When SrPbSO6 (P312) is calculated with PET-OMat-S (machine-learned potential), the bulk modulus K is 88 GPa.
We ran r²SCAN on Ti2Co (I4/mmm) (at 4 GPa) and found that its unit cell dimension a is 2.978 Å, its c-axis lattice parameter is 9.510 Å, its D_calc is 6.092 g/cm^3, its average nearest-neighbor distance ⟨dNN⟩ is 2.571 Å, its shortest Co nearest-neighbour distance is 2.571 Å and its longest Co bond length in the first coordination shell is 2.571 Å.
When MoCr5 intermetallic (C2/m) is calculated with HSE, the theoretical bandgap is 0.00 eV.
When Ti2CuPd5 intermetallic (I4/mmm) (biaxially strained by -3.6% in the (001) plane) is calculated with HSE, the density of states N(E) averaged over approximately EF ± 0.2 eV is 0.272 states/eV per atom, the spin polarisation near the Fermi level is 77.74 %, the highest spin moment of any atom is 0.648 μ_B, the strain energy per atom is 29.29 meV/atom and the mean in-plane stress σ∥ (positive = tensile) is -9.711 GPa.
When beryllium cadmium zinc selenide (BeCdZn2Se4) (Cm) is calculated with PET-MAD-S 1.6 (machine-learned potential), the V/N is 22.6 A^3/atom.
We ran r²SCAN on lanthanum platinum arsenide (LaPt2As2) (I4/mmm) and found that its V/N is 20.2 A^3/atom.
When Al3GaP2As2 (Amm2) is calculated with r2SCAN+D3(BJ), the V/N is 21.4 A^3/atom.
We ran HSE on ordered Ga0.8Al0.2P0.4As0.6 (R3m) and found that its heat of formation is -0.52 eV atom⁻¹.
We ran GGA-PBEsol on TiIr2Al (Fm-3m) and found that its V/N is 14.1 A^3/atom.
We ran rVV10 on Ga2Se3 (Pnma) and found that its heat of formation is -0.45 eV atom⁻¹. Experimentally, Ga2Se3 (phase not stated) has a formation enthalpy of -405.85 kJ/mol (298 K).
We ran PET-MAD-S 1.6 (machine-learned potential) on YScAuAg intermetallic (P4mm) and found that its heat of formation is -0.60 eV atom⁻¹.
We ran HSE on Mg5PdAl intermetallic (P4/mmm) (remark: without LO-TO splitting) and found that its maximum zone-center phonon frequency (no LO-TO splitting) is 275 1/cm.
We ran GGA-PBEsol on tantalum oxide (Ta2O5) (Cmmm) (pressure: 1.5 GPa) and found that its θD from the mean sound velocity is 425.3 K.
We ran LDA on rubidium manganese selenide (RbMnSe2) (I-4m2) and found that its heat of formation is -0.64 eV atom⁻¹.
When cesium rubidium selenide (CsRbSe) (P42/mmc) is calculated with mBEEF, the CBM effective mass is 0.37 mₑ.
When ordered PbSe0.8Te0.2 (I4/mmm) is calculated with LDA (remark: doubtful: it includes the strain energy of another functional's geometry), the heat of formation is -0.47 eV atom⁻¹.
When ScNaTe2 (P-3m1) is calculated with LDA, the V/N is 26.9 A^3/atom.
When CNH6F (R3m) is calculated with HSE06+D3 (remark: doubtful: two programs disagree under rVV10), the c-axis lattice parameter is 13.34 Å.
When 3R-AgInO2 (biaxially strained by -0.8% in the (11-20) plane) is calculated with PBEsol+D3(BJ), the V/N is 14.5 A^3/atom. Measurements on unstrained AgInO2 (R-3m) find a volume of 14.63 Å³/atom (diffraction).
We ran SG4 on ordered W1.5Mo3.5Ta (Immm) and found that its heat of formation is -0.10 eV atom⁻¹.
We ran r²SCAN on Ga6AlP5As2 (R3m) (remark: doubtful) and found that its CBM effective mass is 0.29 mₑ.
We ran HSE06+D3 on ScBrI2 (C2/m) and found that its theoretical bandgap is 2.27 eV.
We ran PET-OMAD-S+D3(BJ) (machine-learned potential) on InSb-I (under uniaxial strain of -2% in the [110] direction) (remark: without LO-TO splitting) and found that its maximum zone-center phonon frequency (no LO-TO splitting) is 186 1/cm. As measured, unstrained InSb (zincblende, F-43m) has a highest zone-centre phonon of 179.6 cm⁻¹ (300 K, polarized micro-Raman).
When PbCd3Se3Te (Pmm2) is calculated with B3LYP, the theoretical bandgap is 2.37 eV.
When ZnAgSb (P4/nmm) is calculated with HSE, the density of states N(E) averaged over approximately EF ± 0.2 eV is 0.281 states/eV per atom.
We ran SevenNet-l3i5 (machine-learned potential) on zirconium titanium palladium oxide (ZrTi2PdO) (I4/mcm) and found that its V/N is 14.9 A^3/atom.
We ran rev-vdW-DF2 on In2BP3 (I-4m2) (biaxially strained by -1.2% in the (001) plane) and found that its V/N is 20.5 A^3/atom.
We ran WC on TaNbIn intermetallic (I4mm) (remark: doubtful: it includes the strain energy of another functional's geometry) and found that its heat of formation is 0.08 eV atom⁻¹.
We ran LDA on PbSi4O9 (C2) (remark: doubtful) and found that its hole eff. mass (directional harmonic avg.) is 2.509 mₑ.
We ran MACE-MPA-0 (machine-learned potential) on AgMgSbO4 (I-4) and found that its frequency of the lowest Γ-point optical mode (negative values denote imaginary frequencies) is 46.90 1/cm.
When Si (C2/m) (biaxially strained by +1.5% in the (001) plane) is calculated with PBEsol on HSE06 bands + SOC, the spherically averaged electron mobility μn (300 K) is 933.9 cm² V⁻¹ s⁻¹, the mean μe in the strained plane at room temperature is 1220 cm² V⁻¹ s⁻¹, the μn (300 K, normal to strain plane) is 361.8 cm² V⁻¹ s⁻¹, the direction-averaged hole drift mobility at room temperature is 2737 cm² V⁻¹ s⁻¹, the average μh in the strain plane at room temperature is 2204 cm² V⁻¹ s⁻¹ and the p-type carrier mobility at room temperature, perpendicular to the plane of applied strain is 3804 cm² V⁻¹ s⁻¹. Experimentally, unstrained Si (cubic, Fd-3m) has an electron mobility of 1500 cm²/(V s) (298 K). Experimentally, unstrained Si (phase not stated) has a hole mobility of 500 cm²/(V s) (300 K, pure, intrinsic).
When Hg4MgSe4Te (Imm2) is calculated with PET-OMat-S (machine-learned potential), the heat of formation is -0.36 eV atom⁻¹.